Calculated properties

ScBO<sub>3</sub> in No. 15
functional: r²SCAN
V/N: 9.5 A^3/atom
lab value: ScBO3 (R-3c): volume = 9.93 Å³/atom (diffraction)

Al<sub>3</sub>O<sub>3</sub>(PO<sub>4</sub>) in No. 157
functional: r²SCAN
ε<sub>s</sub>: 6.3